DFT results

ordered Sr₀.₅Ca₀.₅ReO₃ (#31) by r²SCAN => calculated bandgap energy 1.4 eV
tetragonal thallium monosulfide (#140) by G0W0 with spin-orbit coupling => calculated bandgap energy 1.3 eV [expt.: band gap 0.94 eV (thermal gap from electrical transport)]
Au₂BeGa₂ (#164) by r²SCAN => calculated bandgap energy 0.0 eV
wurtzite MgTe (P63mc), start: r²SCAN by GW (G0W0 from r2SCAN) => calculated bandgap energy 4.1 eV [expt.: band gap 3.49 eV (β, wurtzite, direct)]
MgV₃O₄ (#160) by r2SCAN+U => calculated bandgap energy 2.1 eV
tin telluride (#62) by HSEsol => calculated bandgap energy 0.3 eV [expt.: SnTe (phase not stated): band gap 0.3 eV (4 K, approximate)]
tungsten(III) chloride (#148) by r2SCAN+rVV10 => calculated bandgap energy 2.0 eV
NiAl₂S₄ (#164) by HSE => calculated bandgap energy 2.4 eV
NaBa2CuO4 (P4/mmm) by r²SCAN => calculated bandgap energy 0.9 eV
As₂O₂Cl₆ (#14) by r2SCAN+D4 => calculated bandgap energy 3.1 eV
silver selenate (#70) by HSE => calculated bandgap energy 2.4 eV
Li₂NiTcO₄ (#13) by r2SCAN+U => calculated bandgap energy 2.1 eV